First-principles data

Task: estimate the r²SCAN result for Sr7CuRu8F48 [P1].
Answer: bulk modulus 36 GPa

Task: estimate the PBEsol result for the tantalum tungsten silicide Ta11WSi24 [C2].
Answer: bulk modulus 200 GPa

Q: What does r²SCAN give for Ti7Te [Fm-3m]?
A: The bulk modulus is 114 GPa.

Task: estimate the r2SCAN+rVV10 result for LaZrTa3O11 [C2].
Answer: bulk modulus 177 GPa

Q: What does r2SCAN+rVV10 give for the magnesium zinc arsenide Mg2ZnAs2 [Ibca]?
A: The bulk modulus is 60 GPa.

Q: What does r²SCAN give for AsPPt [P2_13]?
A: The bulk modulus is 171 GPa.

Task: estimate the r2SCAN+rVV10 result for CsCdBr3 [Pnma].
Answer: bulk modulus 20 GPa

Task: estimate the r²SCAN result for the scandium titanium nitride Sc4TiN5 [I4/m].
Answer: bulk modulus 229 GPa

Q: What does r2SCAN+U give for CuV5O12 [C2]?
A: The bulk modulus is 72 GPa.

Q: What does r²SCAN give for Cs2SSe [P2_1/c]?
A: The bulk modulus is 8 GPa.

Q: What does r²SCAN give for the molybdenum manganese boride MoMn2B4 [Immm]?
A: The bulk modulus is 261 GPa.

Q: What does r²SCAN give for AlO4Sb [C2/m]?
A: The bulk modulus is 183 GPa.

Q: What does PBEsol give for the zirconium nickel silicide ZrNiSi2 [Cmcm]?
A: The bulk modulus is 171 GPa.

Q: What does r²SCAN give for the Hf-Cu-Ga compound Hf2Cu2Ga3 [I4/mmm]?
A: The bulk modulus is 129 GPa.

Measurements on BaFeO3 (Pm-3m) find a bulk modulus of 120 GPa (powder X-ray diffraction in a diamond-anvil cell to 50 GPa).
Task: estimate the r²SCAN result for 6H-BaFeO3 [P63/mmc].
Answer: bulk modulus 143 GPa

Q: What does r2SCAN+U+rVV10 give for trirutile O6Ta2V?
A: The bulk modulus is 212 GPa.

Task: estimate the r²SCAN result for the Ca-Au-In compound CaAuIn [Pnma].
Answer: bulk modulus 65 GPa

Task: estimate the r²SCAN result for the Ce-Ag-Sn compound CeAgSn [P6_3mc].
Answer: bulk modulus 67 GPa

Task: estimate the r²SCAN result for Y3Sc2Ga3O12 [Ia-3d].
Answer: bulk modulus 164 GPa

Q: What does r²SCAN give for the osmium selenide OsSe2 [Pa-3]?
A: The bulk modulus is 172 GPa.

Task: estimate the PBEsol result for Heusler AlNi2Sc.
Answer: bulk modulus 145 GPa

Task: estimate the r²SCAN result for the magnesium rhodium antimonide Mg2Rh3Sb [P-3m1].
Answer: bulk modulus 155 GPa

Task: estimate the r²SCAN result for ScZr5N6 [C2/m].
Answer: bulk modulus 256 GPa

Q: What does r2SCAN+rVV10 give for Cu8Cd3Sn4NbTe8Se8 [Cm]?
A: The bulk modulus is 53 GPa.

Task: estimate the r²SCAN result for Ba4H2O5 [P-3m1].
Answer: bulk modulus 43 GPa

Task: estimate the r²SCAN result for the tantalum niobium nitride Ta11NbN12 [R32].
Answer: bulk modulus 359 GPa

Task: estimate the r2SCAN+U result for delta-O3U.
Answer: bulk modulus 163 GPa

Q: What does r²SCAN give for Sr2CaWO6 [P21/c]?
A: The bulk modulus is 128 GPa.

Q: What does r²SCAN give for the Ca-Zr-Pd compound CaZrPd2 [P4/mmm]?
A: The bulk modulus is 83 GPa.

Task: estimate the r2SCAN+rVV10 result for the potassium platinum antimonide KPtSb2 [R3m].
Answer: bulk modulus 44 GPa

Task: estimate the r²SCAN result for Ca2CuIn3 [P3m1].
Answer: bulk modulus 46 GPa

Q: What does r2SCAN+rVV10 give for Al4As4CdS [Cm]?
A: The bulk modulus is 74 GPa.